When WMo7N8 (Cm) (at 6 GPa) is calculated with revPBE, the volume is 10.1 Å³/atom.
As measured, GeBi2Te4 (R-3m) has a volume of 29.61 Å³/atom (diffraction). When GeBi2Te4 (R3m) is calculated with LDA, the volume is 31.0 Å³/atom.
We ran PBE on TlGeBrI2 (Cm) and found that its volume is 45.6 Å³/atom.
When HfTaC2 (P2/m) (P4/mmm atomic arrangement) is calculated with r²SCAN, the volume is 11.7 Å³/atom.
We ran PET-MAD-S 1.6 (machine-learned potential) on In3Al2BN6 (P31m) and found that its volume is 12.0 Å³/atom.
We ran SevenNet-l3i5 (machine-learned potential) on SnSi5C6 (P3m1) (under uniaxial strain of +3% in the [11-20] direction) and found that its volume is 11.6 Å³/atom.
We ran PBEsol on Nb2VN3 (C2/m) (+1% (001) biaxial strain) and found that its volume is 9.9 Å³/atom.
When Si4C3Ge (Cm) (under uniaxial strain of -4.5% in the [100] direction) is calculated with PBE, the volume is 12.6 Å³/atom.